{"formula": "monoclinic tantalum(V) chloride (TaCl5)", "sg": "No. 12", "experimental value": "formation enthalpy = -205.05 kcal/mol (298 K, chlorination calorimetry)", "xc": "HSEsol", "formation energy [eV per atom]": -1.48}
{"formula": "Pb4V2O4(Se2O5)(SeO3)4", "sg": "Fdd2", "xc": "r2SCAN+D4", "computed band gap [eV]": 2.50}
{"formula": "orthorhombic bismuth selenide iodide (BiSeI)", "sg": "No. 62", "experimental value": "a = 8.707, b = 4.22, c = 10.584 Å (on the paper's own axes)", "xc": "PBE", "remark": "it relaxed far from the starting structure", "lattice constant a [Å]": 8.806, "lattice constant b [Å]": 4.252, "lattice constant c [Å]": 12.190}
{"formula": "mullite-type Ga4Bi2O9", "xc": "B3LYP", "elastic constant C33 [GPa]": 210, "elastic constant C44 [GPa]": 64.6, "elastic constant C66 [GPa]": 73.9}
{"formula": "siderite (ferrous carbonate)", "experimental value": "ordered moment = 5 μB (calcite type, for Fe, neutron diffraction)", "xc": "PBE", "spin moment of Fe [μB]": 3.37}
{"formula": "C14 Al2Hf", "xc": "r2SCAN+D3", "formation energy [eV per atom]": -0.52}
{"formula": "rock-salt LaP", "sg": "Fm-3m", "experimental value": "a = 6.02 Å (cubic)", "xc": "r2SCAN", "lattice constant a [Å]": 6.075}
{"formula": "CsSbS2", "sg": "P21/c", "experimental value": "volume = 32.64 Å³/atom (diffraction)", "xc": "vdW-DF3-opt2", "volume [Å³ per atom]": 31.9}